DFT results

At the DFT-r2SCAN level, lutecium (Lu) (space group P6_3/mmc) shows a cell volume per atom of 29.4 Å^3/atom. As measured, it has a volume of 29.50 Å³/atom (diffraction).